First-principles data

Calculations on tetragonal Al1 F5 Li2 in P4/mmm with DFT-LDA yield a volume of 11.4 Å³/atom. Calculations on rhombohedral Al3 As3 In4 Sb4 in R3m with GGA-PBEsol yield a volume of 29.4 Å³/atom. With GGA-PBEsol, we obtain for NaTi2BiO6 in R3 a volume of 11.6 Å³/atom. With DFT-LDA, we obtain for CdBiSbTe in R3m a volume of 37.5 Å³/atom. With EAM (force field), we obtain for χ-WCo3 ((10-10) plane strained biaxially by -1.5%) a volume of 12.3 Å³/atom. Experimentally, unstrained WCo3 (P63/mmc) has a volume of 11.69 Å³/atom (diffraction). With PET-MAD-S 1.6 (machine-learned potential), we obtain for tetragonal Ga1 Hf2 Sb3 in P-4m2 (P = 4.5 GPa) a volume of 21.2 Å³/atom. With GGA-PBEsol, we obtain for Pt2CdCu in P4mm a volume of 15.0 Å³/atom. With TM, we obtain for ZrAgIn2 in P4/mmm a volume of 20.3 Å³/atom. With vdW-DF2, we obtain for monoclinic Hf1 O8 Sr1 V2 in C2/m (-1.5% [001] uniaxial strain) a volume of 16.2 Å³/atom. With OFR2, we obtain for LaWF6 in Fm-3m a volume of 20.6 Å³/atom. Calculations on orthorhombic In1 S3 Sb1 in Cmc2_1 with HSE06+D3(BJ) yield a volume of 22.5 Å³/atom. With SevenNet-0+D3(BJ) (machine-learned potential), we obtain for trigonal Br1 Cs1 O6 Pd1 in P312 a volume of 17.3 Å³/atom.